Calculated properties

| crystal | symmetry | case | expt. | functional | result |
|---|---|---|---|---|---|
| spinel CoGa2O4 | - | - | - | DFT-HSE06 | net moment 0.00 μB per atom |
| Ni3CdN | Pm-3m | - | - | DFT-r2SCAN | computed band gap 0.00 eV |
| BaSrMgWO6 | P4/nmm | - | - | DFT-r2SCAN | energy of formation -3.02 eV per atom |
| cotunnite-type SrH2 | Pnma | - | volume 14.93 Å³/atom (293 K, diffraction) | DFT-r2SCAN | volume 14.8 Å³ per atom |
| Sr2Ru3O8 | C2/m | double counting: fixed, bands: r2scan, kelvin: 600 | - | r2SCAN+DMFT at 600 K with a fixed double counting, paramagnetic | paramagnet's gap by DMFT 0.0 eV; paramagnet's largest lasting local moment along one axis by DMFT 1.13 μB; largest instantaneous local moment along one axis by DMFT 1.78 μB |
| MnCu7 | Fm-3m | (111) surface | - | DFT-r2SCAN | surface energy 1.49 J/m² |
| Li2CaI4 | C2/m | - | - | DFT-r2SCAN | net moment 0.00 μB per atom |
| BI3 | P6_3/m | - | volume 38.96 Å³/atom (diffraction) | rev-vdW-DF2 | volume 37.7 Å³ per atom |
| TbCoSn2 | P2_1/m | - | - | DFT-r2SCAN | density 8.56 g/cm³; energy above competing phases 90 meV/atom; states at Fermi level 0.29 per eV per atom |
| zabuyelite (Li2CO3) | C2/c | - | - | diffusion Monte Carlo on cohesion (with LDA's fixed nodes, against r2SCAN) | correction by diffusion Monte Carlo to the cohesive energy -0.01 eV per atom |
| alpha-Zn2V2O7 | C2/c | (001) surface | - | DFT-r2SCAN | surface energy 0.68 J/m² |
| ZrGeO4 | I4_1/a | ion: O, by: vacancy, directions: 1 | - | a learned potential (on structures that it relaxed and DFT didn't) | migration barrier for O by vacancies along the easiest path, by a learned potential 1.38 eV |
| calcite-type ScBO3 | - | gap: G0W0 | - | the Bethe-Salpeter equation (on r2SCAN's bands, from G0W0's gap) | computed photon energy of the first bright exciton (counted from G0W0's gap) 6.54 eV |
| Ba3FeSbO7 | I4mm | - | - | DFT-r2SCAN | volume 15.1 Å³ per atom |
| hcp Fe | - | - | density 8.28 g/cm³ (ϵ (hcp), 300 K, high-pressure phase, extrapolated to zero pressure); Fe (Im-3m): cohesive energy 4.2 eV per atom (sublimation energy) | DFT-r2SCAN | density 7.62 g/cm³; energy above competing phases 168 meV/atom; cohesive energy 4.50 eV/atom; states at Fermi level 1.04 per eV per atom |
| InAsO4 | I4_1/a | - | - | AFQMC on cohesion (against r2SCAN) | correction by AFQMC to the cohesive energy 0.06 eV per atom |
| CdCrO4 | Cmcm | - | volume 14.29 Å³/atom (diffraction) | DFT-r2SCAN | volume 14.3 Å³ per atom |
| ullmannite-type PdSbTe | - | - | - | DFT-r2SCAN | density 8.18 g/cm³; energy above competing phases -34 meV/atom; cohesive energy 3.35 eV/atom; states at Fermi level 0.44 per eV per atom |
| LiVF3 | R3c | - | - | r2SCAN+U | volume 10.9 Å³ per atom |
| Fe2CoAl4 | I4/mmm | - | - | DFT-r2SCAN | bulk modulus 130 GPa |
| Li3BP2O8 | P-1 | - | density 2.637 g/cm³ (triclinic, X-ray density) | DFT-r2SCAN | density 2.64 g/cm³; energy above competing phases 12 meV/atom; cohesive energy 5.42 eV/atom |
| Fe2VAl | Fm-3m | - | - | DFT-r2SCAN | net moment 0.00 μB per atom |
| Fe2Ir3 | R-3m | - | - | DFT-r2SCAN | gain of a spin spiral over the lowest collinear order 0.0 meV per magnetic atom; angle from collinear of the spiral's nearest spins that turn 0.00 °; twist of the spin spiral 0 ° per nm |
| TiSn2O4 | P42/mbc | - | band gap 1.5 eV (powder, surface photovoltage spectroscopy), optical gap 1.5 eV (roughly, the onset of the photovoltage, at an unstated temperature, by surface photovoltage spectroscopy, on a powder) | DFT-HSE06 | computed least direct gap 1.95 eV; computed band gap with spin-orbit coupling 1.91 eV |